Calculated properties

TlTeI3 (space group P1) was studied in r2SCAN+rVV10, where its volume per atom equals 41.3 Å³ per atom. 4H-CdTe (space group P63mc) was studied in r²SCAN, where its volume per atom equals 35.2 Å³ per atom. Experimentally, CdTe (F-43m) has a volume of 34.01 Å³/atom (diffraction). Within r²SCAN, Ga2Al2GeO8 (space group C2/m) is found to have a volume per atom of 10.2 Å³ per atom. Within r2SCAN+rVV10, Y4Te7 (space group C2/m) is found to have a volume per atom of 33.6 Å³ per atom. MgSn3 (space group Pm-3m) was studied in r²SCAN, where its volume per atom equals 25.5 Å³ per atom. FeAs4 (space group C2221) was studied in r²SCAN, where its volume per atom equals 17.5 Å³ per atom. La3YO6 (space group R-3) was studied in r²SCAN, where its volume per atom equals 17.5 Å³ per atom. Within r²SCAN, SrYSi4N7 (space group P63mc) is found to have a volume per atom of 11.8 Å³ per atom. In experiments on it, the volume is 11.57 Å³/atom (diffraction). TiPd2Al3 (space group P4/mmm) was studied in r²SCAN, where its volume per atom equals 14.9 Å³ per atom. Within r2SCANh, Sc2GeTe4 (space group C2/m) is found to have a volume per atom of 30.0 Å³ per atom. ZrSnO4 (space group P2/c) was studied in HSE06, where its volume per atom equals 12.1 Å³ per atom. Te2Se (space group P63mc) was studied in rev-vdW-DF2, where its volume per atom equals 30.0 Å³ per atom.